crystal  space group  method  bulk modulus [GPa]  lab value
Zn4CoO5  P3m1  r2SCAN+U  149  -
CaMnFeC2  I-4m2  r2SCAN  119  -
CrSiTe3  R-3  r2SCAN+rVV10  31  bulk modulus 37 GPa
GaInZrSc  P4mm  r2SCAN  90  -
ordered CaIn0.2Ga0.8  P4/mmm  r2SCAN  41  -
BiAg2BaSb  P4/nmm  r2SCAN+rVV10  56  -
Zr4Cu3SrO12  Im-3  r2SCAN  201  -
AuSrSbTe3  P2_1/m  r2SCAN+rVV10  38  -